MnI2 (P-3m1)
functional: r2SCAN+U+rVV10
spin moment of Mn: 4.63 μB
measured: ordered moment 4.6 μB (trigonal, for Mn, 1.3 K)

hexagonal WC (P-6m2)
functional: r2SCAN meta-GGA
elastic constant C33: 998 GPa
elastic constant C44: 315 GPa
elastic constant C66: 247 GPa
measured: C33 972 GPa (single crystal), C44 328 GPa (single crystal)

orthorhombic HgCdSBr (Cmmm)
functional: vdW-DF2
volume: 32 Å³ per atom

cubic Au₂HfAl (Fm3̄m)
functional: optB88-vdW
volume: 18 Å³ per atom

K3B6O10Cl (R3m)
functional: revPBE+D3
volume: 13 Å³ per atom
measured: volume 12.99 Å³/atom (296 K, diffraction)

MoSi2-type OsAl₂
functional: PET-OMATPES (a learned potential that was trained on r2SCAN), at its own relaxed structure and not DFT's
formation energy: -0.7 eV per atom

Fe2P-type Ni₂P
functional: r2SCAN meta-GGA
formation energy: -0.5 eV per atom
measured: formation enthalpy -44 kcal/mol (298 K)

Si-wadeite (K₂Si₄O₉)
functional: DFT (PBEsol)
lattice constant a: 6.615 Å
lattice constant c: 9.574 Å
measured: a = 6.612, c = 9.51 Å (high-pressure phase K2SiSi3O9)

CaI2 (P-3m1)
functional: DFT (PBEsol)
formation energy: -1.6 eV per atom
measured: formation enthalpy -535 kJ/mol (298 K)

sphalerite ZnSe
functional: PBEsol, at 300 K with vibrations, on the crystal relaxed again in that
volume: 23 Å³ per atom
measured: volume 22.76 Å³/atom (diffraction)

Mn7SiO12 (I41/acd)
functional: RPBE
bulk modulus: 150 GPa

cubic BAs (F-43m)
functional: vdW-DF3-opt2
isotropic shear modulus: 126 GPa
isotropic Young's modulus: 289 GPa
isotropic Poisson's ratio: 0.142
elastic constant C11: 270 GPa
elastic constant C12: 66.7 GPa
elastic constant C13: 66.7 GPa
measured: shear modulus 128 GPa (zincblende, single crystal, averaged), Young's modulus 388 GPa (cubic, single crystal), Poisson's ratio 0.22 (cubic), C11 285 GPa (cubic, single crystal, 298 K), C12 76 GPa (single crystal, 295 K, picosecond interferometry)

cubic ZrB₁₂ (Fm3̄m)
functional: rVV10
elastic constant C33: 432 GPa
elastic constant C44: 253 GPa
elastic constant C66: 253 GPa
measured: C44 265 GPa (low-temperature measurement)

orthorhombic CsLu₇Se₁₁ (Cmce)
functional: DFT (PBEsol)
calculated least direct gap: 1.39 eV

tetragonal Na₃WO₄Cl (P4/nmm)
functional: BEEF-vdW
volume: 17 Å³ per atom
measured: volume 16.83 Å³/atom (293 K, diffraction)

HoFeO3 (Pnma)
functional: PBE+U
remark: 4f moments left out
spin moment of Fe: 3.83 μB
measured: ordered moment 4.6 μB (for Fe, neutron diffraction)

CaCu5-type LaNi₅
functional: revTPSS
lattice constant a: 4.922 Å
lattice constant c: 3.913 Å
measured: a = 5.008, c = 3.983 Å (diffraction)

1T-ZrSe₂
functional: rVV10
calculated band gap: 0.2 eV
measured: band gap 1.18 eV

Cs3Sb2Br9 (P-3m1), on the r2SCAN+rVV10 structure
functional: G0W0 from HSE06
calculated band gap: 3.4 eV
measured: optical gap 2.3 eV (powder)

KNbO3 (Pm-3m)
functional: r2SCAN+rVV10
elastic constant C33: 436 GPa
elastic constant C44: 102 GPa
elastic constant C66: 102 GPa
measured: C44 90 GPa (cubic, high-temperature cubic phase)

SrTa2O6 (Pnma), on the r2SCAN structure
functional: r2SCANh
calculated least direct gap: 4.66 eV
measured: band gap 4.4 eV (orthorhombic)

K2Hg(CN)4 (Fd-3m)
functional: BEEF-vdW
elastic constant C33: 20.6 GPa
elastic constant C44: 2.0 GPa
elastic constant C66: 2.0 GPa

LiI (Fm-3m)
functional: r2SCAN meta-GGA
remark: of the electrons alone, at long wavelengths
refractive index: 1.95
birefringence: 0.000
measured: refractive index 1.96 (298 K, Eu-activated)

anosovite-type Ta₃N₅
functional: DFT (PBE)
remark: the highest polar mode's
TO phonon at Γ: 822 cm⁻¹

GdC2 (I4/mmm)
functional: vdW-DF2
spin moment of Gd: 6.79 μB

rock-salt NaCl (Fm-3m), on the r2SCAN structure
functional: LC-ωPBE
calculated least direct gap: 12.00 eV
measured: band gap 8.97 eV

C40 TaSi2 (P6422)
functional: HSE06 hybrid DFT
net magnetic moment: 0.0 μB per atom

body-centered cubic Na
functional: PBE+D3
elastic constant C33: 10.2 GPa
elastic constant C44: 7.2 GPa
elastic constant C66: 7.2 GPa
measured: C44 4.2 GPa (cubic, single crystal, 298 K, adiabatic)

erlichmanite (OsS₂)
functional: r2SCAN meta-GGA
calculated least direct gap: 0.45 eV

post-perovskite CaIrO₃
functional: DFT (PBE)
bulk modulus: 159 GPa
measured: bulk modulus 181 GPa (single crystal, single-crystal compression to 8 GPa)

face-centered cubic Au
functional: r2SCAN+D4
lattice constant a: 4.109 Å
measured: a = 4.08 Å (fcc)

ceria (CeO2) (Fm-3m)
functional: r2SCAN meta-GGA
elastic constant C33: 364 GPa
elastic constant C44: 55.2 GPa
elastic constant C66: 55.2 GPa
measured: C44 60 GPa (Brillouin scattering)